DFT results

Task: estimate the PBEsol result for Cd3HgTl4Cl4 (I-42m, tetragonal).
Answer: average volume per atom 27.9 Å³/atom

Q: What does HISS give for AgSbS (C2/m, monoclinic) (at 3 gigapascals)?
A: The average volume per atom is 23.0 Å³/atom.

Task: estimate the r2SCAN result for GaAlN2 (R-3m, rhombohedral) (+0.8% uniaxial strain parallel to [11-20]).
Answer: average volume per atom 8.9 Å³/atom

Q: What does PET-OMAD-S (machine-learned potential) give for LiGaSTe (I212121)?
A: The average volume per atom is 23.9 Å³/atom.

Q: What does PBEsol give for ZrPdZnIn (Imm2, orthorhombic)?
A: The average volume per atom is 17.4 Å³/atom.

Experimentally, La2O3 (Ia-3) has a volume of 18.62 Å³/atom (diffraction).
Task: estimate the optB88-vdW result for La2O3 (R-3c, rhombohedral).
Answer: average volume per atom 17.9 Å³/atom

Q: What does r2SCAN give for Ti5Pt3 (P4/mmm)?
A: The average volume per atom is 15.9 Å³/atom.

Q: What does LDA give for PbGe3Si6 (Imm2, orthorhombic)?
A: The average volume per atom is 21.6 Å³/atom.

Task: estimate the PET-MAD-S 1.6 (machine-learned potential) result for Cu2CdGeS2Se2 (Fmm2, orthorhombic).
Answer: average volume per atom 21.4 Å³/atom

Q: What does revTPSS give for PtSiP2 (P-4m2)?
A: The average volume per atom is 18.1 Å³/atom.

Task: estimate the r2SCAN result for MgZnO2 (P3m1, trigonal).
Answer: average volume per atom 11.8 Å³/atom

Measurements on unstrained Pt (Fm-3m) find a volume of 15.09 Å³/atom (diffraction).
Task: estimate the GFN1-xTB (tight binding) result for Pt (Fm-3m, cubic) (+3% uniaxial strain parallel to [001]).
Answer: average volume per atom 17.3 Å³/atom